{"compound": "tetragonal ZrO2", "space_group": "P4/nbm, tetragonal", "method": "PBEsol", "atomic volume [Å³ per atom]": 11.0, "experimental value": "ZrO2 (P21/c): volume = 11.73 Å³/atom (298 K, diffraction)"}
{"compound": "TaSn", "space_group": "P213", "system": "(001) surface, 5.4 Å film", "method": "r²SCAN", "WF [eV]": 4.00}
{"compound": "cubic Laves phase NbCr2", "method": "TM", "electronic density of states near the Fermi level (within about 0.4 eV) [states/eV per atom]": 1.097}
{"compound": "triclinic ordered HfTa1.5Nb0.5C3", "space_group": "P-1, triclinic", "system": "neutral tantalum-on-hafnium antisite defect (Ta_{Hf}), 24-atom cell", "method": "HSE06", "electronic density of states near the Fermi level (within about 0.4 eV) [states/eV per atom]": 0.247}
{"compound": "tetragonal ScZr9In2", "space_group": "P4/mmm, tetragonal", "system": "magnesium-on-indium substitution (Mg_{In}), 1 in 8", "method": "HSE06", "electronic density of states near the Fermi level (within about 0.4 eV) [states/eV per atom]": 0.836}
{"compound": "(11-20) trigonal HgSbP surface", "space_group": "P3m1, trigonal", "system": "5.8 Å film", "method": "HSE06", "CBM depth below vacuum [eV]": 3.67}
{"compound": "(11-20) hexagonal Hf4AuSnN2 surface", "space_group": "P-6m2, hexagonal", "system": "4.8 Å film", "method": "r²SCAN+SOC", "remark": "doubtful: it includes the strain energy of another functional's geometry", "surface energy [J/m²]": 1.75}
{"compound": "Pb2FeNbO6", "space_group": "Amm2", "system": "neutral O interstitial, 30-atom cell", "method": "PBEsol", "remark": "not the ground state; doubtful", "spin polarization near EF [%]": -16.98, "total spin magnetic moment of the cell [Bohr magnetons]": 12.08}
{"compound": "(10-10) trigonal Fe2Co3Ge surface", "space_group": "P-3m1, trigonal", "system": "13.8 Å film", "method": "PBEsol", "nearest-neighbor distance averaged over all atoms [Å]": 2.360, "slab thickness d between the centres of the outermost atoms [Å]": 12.37, "closest atom–atom distance [Å]": 2.216}
{"compound": "Au2Ag3", "system": "(0001) film, about 12 Å thick ({111} on the underlying cubic axes)", "method": "LDA+SOC", "electronic density of states near the Fermi level (within about 0.2 eV) [states/eV per atom]": 0.289}
{"compound": "SrTe2", "space_group": "C2/c", "method": "LDA", "theoretical bandgap [eV]": 0.15}
{"compound": "monoclinic BaAuBiSe3", "space_group": "P2_1/m, monoclinic", "method": "PET-OMAD-S (machine-learned potential)", "bulk modulus K [GPa]": 34}
{"compound": "BeTlBr3", "space_group": "C2/m", "system": "(001) surface, 21.7 Å film", "method": "HISS+SOC", "remark": "doubtful: it includes the strain energy of another functional's geometry", "surface energy [J/m²]": 0.02}
{"compound": "LaCu3Ga4", "space_group": "P4/mmm", "system": "neutral Cu vacancy (5-fold site), 32-atom cell, from the pure elements", "method": "PET-MAD-S 1.6 (machine-learned potential)", "formation energy E_f [eV]": 0.66}
{"compound": "Sr3As2", "space_group": "Immm", "system": "(010) surface, 11.9 Å film", "method": "r²SCAN+rVV10", "surface energy [J/m²]": 0.52}
{"compound": "orthorhombic CaCu2O3", "space_group": "Pmmn, orthorhombic", "system": "zirconium-on-calcium substitution (Zr_{Ca}), 1 in 8", "method": "r²SCAN-L", "electronic density of states near the Fermi level (within about 0.4 eV) [states/eV per atom]": 0.316}
{"compound": "Cd2HgZn3Se6", "space_group": "P3m1", "system": "neutral O interstitial, 36-atom cell", "method": "HSE06", "theoretical largest energy gap near the Fermi level [eV]": 1.184, "theoretical electronic gap between occupied and empty levels [eV]": 1.184}
{"compound": "tetragonal Pd4Pt4In", "space_group": "I4/mmm, tetragonal", "method": "AM05", "electronic density of states near the Fermi level (within about 0.4 eV) [states/eV per atom]": 1.050}
{"compound": "(110) monoclinic V3Se4 surface", "space_group": "C2/m, monoclinic", "system": "12.8 Å film", "method": "PBEsol+DMFT", "remark": "not the ground state", "theoretical bandgap [eV]": 0.00}
{"compound": "monoclinic BaAgZn2Ga", "space_group": "C2, monoclinic", "method": "r²SCAN", "electronic density of states near the Fermi level (within about 0.4 eV) [states/eV per atom]": 0.467}
{"compound": "WC-type MoC", "system": "gold-on-molybdenum substitution (Au_{Mo}), 1 in 18", "method": "PBEsol", "electronic density of states near the Fermi level (within about 0.4 eV) [states/eV per atom]": 0.289}
{"compound": "tetragonal LaRhPdP2", "space_group": "P4/nmm, tetragonal", "method": "TM", "electronic density of states near the Fermi level (within about 0.2 eV) [states/eV per atom]": 0.387}
{"compound": "CdHg3Zn3Te7", "space_group": "R3m", "method": "HSE06", "theoretical largest energy gap near the Fermi level [eV]": 0.727, "theoretical electronic gap between occupied and empty levels [eV]": 0.727}
{"compound": "tetragonal KC", "space_group": "I4_1/acd, tetragonal", "system": "phosphorus-on-carbon substitution (P_{C}), 1 in 16", "method": "r²SCAN", "total spin magnetic moment of the cell [Bohr magnetons]": 1, "largest local magnetic moment (spin contribution) [Bohr magnetons]": 0.241}